Measurements on unstrained CdSnO3 (Pnma) find a band gap of 3.0 eV (powder). With r²SCAN, we obtain for cadmium metastannate in C2/m ((001) in-plane biaxial strain of -3%, no out-of-plane cell relaxation) a calculated min. direct gap of 1.310 eV.